Simulation summary

pyrite-type SnO<sub>2</sub>, under 8 GPa
functional: PBEsol
calculated energy gap: 0.9 eV
measured: SnO2 (rutile, P42/mnm) at ambient pressure: band gap = 3.8 eV (powder, UV-vis-NIR diffuse reflectance)

Sr4ScNbSe8 in C2/m
functional: MACE-MPA-0 (machine-learned potential)
polycrystalline shear modulus in the Voigt-Reuss-Hill approximation: 18.29 GPa
Young's modulus (Voigt–Reuss–Hill average): 48.47 GPa

1T-HfSe2 in P-3m1
functional: HSE06
calculated minimum direct band gap: 2.244 eV
measured: smallest direct gap = 2.02 eV (1T, reflectivity)

Cs<sub>2</sub>SnCdCl<sub>6</sub> in P4/mmm, tetragonal
functional: LDA
formation enthalpy: -1.6 eV atom⁻¹